First-principles data

In the lab, AlP (F-43m) shows a band gap of 2.5 eV. Within DFT-r2SCAN, wurtzite aluminum monophosphide (space group P6_3mc, no. 186) is found to have a computed widest gap near the Fermi level of 2.302 eV and a computed gap between filled and empty levels of 2.302 eV.
Within DFT-PBE, a neutral H interstitial defect in N2 Ta1 W1 (space group Pmm2, no. 25) (24-atom cell) is found to have a density of states within about 0.4 eV of the Fermi level of 0.402 states/eV per atom.